Task: estimate the DFT-HSE06 result for Ta4C2SiGe [P-6m2].
Answer: calculated bandgap energy 0.00 eV

Task: estimate the DFT-HSE06 result for Ta2B (ditantalum boride) [R3m].
Answer: calculated bandgap energy 0.00 eV
When Ta2B (C16 (Al2Cu type), I4/mcm) is measured, the band gap is 0 eV (a metal, no gap).

Q: What does DFT-HSE06 give for YLuPSbO8 [I-4m2] (on the lattice of YLuPAsO8)?
A: The calculated bandgap energy is 5.26 eV.

Task: estimate the evGW@r2SCAN result for CdZn2PBr3 [Pm].
Answer: calculated bandgap energy 3.56 eV

Task: estimate the DFT-PBEsol result for PdAu4Sn [C2/m] (+2.25% biaxial strain parallel to (010)).
Answer: calculated bandgap energy 0.00 eV

Q: What does DFT-HSE06 give for Sc3Al2N5 [C2/m]?
A: The calculated bandgap energy is 1.69 eV.

Task: estimate the DFT-HSE06 result for MgCd4Se3Te2 [R3m].
Answer: calculated bandgap energy 1.19 eV

Task: estimate the N12-SX result for FeSi (iron monosilicide) [Pm-3m].
Answer: calculated bandgap energy 0.00 eV
In experiments on FeSi (B20, P213), the band gap is 0.05 eV (at low temperature, approximate).

Task: estimate the HSE06+D3 result for AgAuN4Te2 [P-1] (+1.5% uniaxial strain parallel to [010]).
Answer: calculated bandgap energy 0.69 eV

Q: What does r2SCANh give for MgHgSe2 [Cm]?
A: The calculated bandgap energy is 1.54 eV.

Task: estimate the DFT-r2SCAN result for ScInAl2N4 [C2/m] (+2% biaxial strain in the (001) plane).
Answer: calculated bandgap energy 2.28 eV

Q: What does evGW@r2SCAN give for CdHg3ZnS5 [R3m] (under 2 GPa)?
A: The calculated bandgap energy is 0.90 eV.

Task: estimate the DFT-PBEsol result for ZnScZr2 [P4mm].
Answer: calculated bandgap energy 0.00 eV

Task: estimate the DD-r2SCANH+SOC result for InGaSeTe [P3m1].
Answer: calculated bandgap energy 1.00 eV

Q: What does evGW0@r2SCAN give for body-centered tetragonal zinc oxide (+2.4% uniaxial strain parallel to [001])?
A: The calculated bandgap energy is 2.79 eV.
Experimentally, unstrained ZnO (P63mc) has a band gap of 3.44 eV (0 K, direct).

Task: estimate the DFT-r2SCAN result for Sr2AlNbO6 [Fm-3m] (+0.5% biaxial strain in the (110) plane).
Answer: calculated bandgap energy 3.45 eV

Task: estimate the HSE12s result for Ba3Ca2Bi2O2 [P-4m2] (on the lattice of Sr3Ca2Bi2O2).
Answer: calculated bandgap energy 0.76 eV

Q: What does HSE12 give for ZrHfSe2Te2 [P2/m] (on the lattice of ZrTiSe2Te2)?
A: The calculated bandgap energy is 0.00 eV.

Q: What does GLLB-SC give for double perovskite Cs2NaScBr6?
A: The calculated bandgap energy is 5.62 eV.

Task: estimate the HISS result for Cu2SnS3 [Imm2] (remark: doubtful).
Answer: calculated bandgap energy 1.16 eV

Q: What does MS1 give for LaYO2H2 [P-4m2]?
A: The calculated bandgap energy is 3.70 eV.

Task: estimate the DFT-PBEsol result for Ba4As2HBr [R-3m] (-1.5% biaxial strain parallel to (0001)).
Answer: calculated bandgap energy 1.06 eV

Q: What does PBEsol+DMFT give for LaRhH6 [R-3m]?
A: The calculated bandgap energy is 1.20 eV.

Task: estimate the DFT-HSE06 result for AlNi2 [I4/mmm].
Answer: calculated bandgap energy 0.00 eV

Q: What does DFT-HSE06 give for TiNb2Mo3 [Cmm2] (+2.4% biaxial strain in the (100) plane)?
A: The calculated bandgap energy is 0.00 eV.

Task: estimate the PBEsol0 result for LaAsO4 (lanthanum arsenate) [I4_1/amd] (lattice parameters set to LaVO4 values).
Answer: calculated bandgap energy 6.72 eV

Q: What does DSH give for Sr2H2O2ClBr [P3m1]?
A: The calculated bandgap energy is 7.64 eV.

Task: estimate the DFT-PBEsol result for In3Al2P4Sb [Imm2] (+0.8% uniaxial strain parallel to [100]).
Answer: calculated bandgap energy 0.56 eV

Q: What does HLE16 give for NaCdPO4 (sodium cadmium phosphate) [I-4] (+1.5% biaxial strain parallel to (100))?
A: The calculated bandgap energy is 4.87 eV.

Task: estimate the rVV10 result for ZrTiSe4 [P2/m] (+3% biaxial strain in the (100) plane, other dimensions held).
Answer: calculated bandgap energy 0.00 eV

Task: estimate the GW (G0W0@HSE06) result for SrSiN2 [I-42d] (lattice parameters set to SrGeN2 values).
Answer: calculated bandgap energy 4.77 eV
Experiment gives unstrained SrSiN2 (P21/c) an optical gap of 4.2 eV (roughly, at an unstated temperature).

Q: What does HSE06+D3 give for Sb2S2Se [R-3m]?
A: The calculated bandgap energy is 0.99 eV.
Experimentally, Sb2S2Se (alloy, Pnma) has a band gap of 1.42 eV (film, optical transmission).